Calculated properties

formula, space group, system, theory, remark, result, experiment
silver dicyanamide, Pnma, -, DFT (PBEsol), -, theoretical bandgap 3.26 eV, -
ordered Hf0.25Ti0.75O2, R-3m, -, DFT (PBEsol), -, theoretical lowest direct band-gap energy E_dir 1.569 eV, -
Ti6CrSb2, Amm2, at 9 GPa, DFT (PBEsol), -, lattice parameter a 3.280 angstrom; lattice parameter b 12.37 angstrom; lattice constant c 7.141 angstrom; mass density 6.678 g/cm^3; avg. NN distance r_NN 2.592 angstrom; shortest bond length from Cr to its first coordination sphere 2.388 angstrom, -
tantalum disulfide, R-3m, at 2 GPa, vdW-DF-cx, -, theoretical bandgap 0.00 eV, -
Cs2NiTe2, C2/m, -, DFT (PBEsol), -, m_e* 0.75 m_e, -
K2CuAuF6, I4/mmm, -, rSCAN, -, average DOS within approximately ±0.2 eV of the Fermi level 0.185 states/eV per atom, -
Ca2MgNi4In3, P-4m2, -, SevenNet-0 (machine-learned potential), doubtful: it relaxed to a cell whose proportions differ from the given one's by over 8%, heat of formation -0.24 eV per atom, -
tetragonal silicon disulfide, I-42d, at 6 GPa, DD-PBE0, -, theoretical bandgap 3.59 eV, -
Al7PSb6, I-4m2, -, r2SCAN meta-GGA, -, harmonic mean of the directional hole effective masses 0.221 m_e, -
NiMoF6, R-3, -, HSE06 hybrid DFT, -, elastic-constant Debye temperature T_D 343.8 K, -
Nb2Ti3Mo4, P-3m1, -, r2SCAN meta-GGA, -, mass density 8.049 g/cm^3; avg. NN distance r_NN 2.633 angstrom; lattice parameter a 4.548 angstrom; lattice constant c 8.215 angstrom; mean first-shell distance at the Ti site 2.919 angstrom, -
CO2, P42/mnm, -, r²SCAN-L, doubtful, harmonic mean of the directional hole effective masses 3.882 m_e, -
Fe4PdPtB4, P4/m, spins alternating (001) planes, PBEsol+SOC, -, net magnetization 0.00 μB per atom, -
Y6NbO12, R-3, -, SOGGA, -, average DOS within approximately ±0.4 eV of the Fermi level 0.582 states/eV per atom, -
FeIrCuZn, F-43m, -, r2SCAN meta-GGA, -, volume per atom 13.0 Å³ per atom, -
ZrNi4Sb, F-43m, +2.4% biaxial strain in the (001) plane, r2SCAN meta-GGA, -, average DOS within approximately ±0.2 eV of the Fermi level 0.330 states/eV per atom; degree of spin polarisation around E_F -66.20 %; max. atomic spin moment m_s 0.324 μ_B, -
LaIr2GeSi, I4mm, -, HSE06 hybrid DFT, without LO-TO splitting, highest Γ-point phonon frequency 386 cm^-1, -
Fe5B2Si, I4/mcm, -, r²SCAN-L, -, net magnetization 1.23 μB per atom, "saturation moment per atom 1.133 μB (tetragonal Cr5B3 type, ceramic, 5 K, SQUID magnetometry)"
C6H21BN3P, Cc, -, optPBE-vdW, -, volume per atom 8.5 Å³ per atom, "volume 8.66 Å³/atom (158 K, diffraction)"
Pt2Mo-type VNi2, Immm, +3.6% biaxial strain in the (001) plane, MEAM (force field), doubtful: it relaxed to a cell whose proportions differ from the given one's by over 8%, strain energy 34.08 meV per atom; ⟨σ_∥⟩ (tension positive) 11.74 GPa, -
NbWMoSe6, P3m1, -, r²SCAN+rVV10, -, heat of formation -0.77 eV per atom, -
Y2RePt3Si4, P-4m2, "+4.5% biaxial strain in the (001) plane, other dimensions held", v2-sregTM, -, average DOS within approximately ±0.2 eV of the Fermi level 0.388 states/eV per atom, -
Cu2PbSe2Te, Imm2, -, r²SCAN-L, -, average DOS within approximately ±0.2 eV of the Fermi level 0.650 states/eV per atom, -
GaVS4, Pnc2, -, DFT (PBEsol), without LO-TO splitting, highest Γ-point phonon frequency 388 cm^-1, -
RbTlZn2As2, P-3m1, -, DFT (PBEsol), -, single-crystal elastic constant C33 42.47 GPa; single-crystal elastic constant C44 16.90 GPa; Poisson's ratio (Voigt–Reuss–Hill average) 0.249; polycrystalline P-wave velocity 3.352 km s⁻¹; polycrystalline shear wave velocity 1.939 km s⁻¹; elastic-constant Debye temperature T_D 216.2 K, -
Al4PAsBiSb, Pm, -, r²SCAN0, -, theoretical bandgap 1.59 eV, -
Pd2Au3In2, C2/m, -, DFT-LDA, doubtful: it includes the strain energy of another functional's geometry, heat of formation -0.32 eV per atom, -
Mn3FeAl4, P4/mmm, -3% uniaxial strain along [001], DFT (PBEsol), -, volume per atom 12.1 Å³ per atom, -
CuGePS, R3m, -, HSE06 hybrid DFT, -, volume per atom 18.9 Å³ per atom, -
post-perovskite Mn2O3, Cmcm, -, r2SCAN meta-GGA, -, max. atomic spin moment m_s 4.405 μ_B, "Mn2O3 (Pbca): ordered moment 4.2 μB (for Mn, 2 K, neutron powder diffraction)"
Au5Zn4Al, P4/mmm, -, r²SCAN+SOC, -, average DOS within approximately ±0.2 eV of the Fermi level 0.224 states/eV per atom, -
Sc8Pt4Cu2ZnCd, P2/m, -0.8% biaxial strain in the (001) plane, HSE06 hybrid DFT, -, theoretical bandgap 0.00 eV, -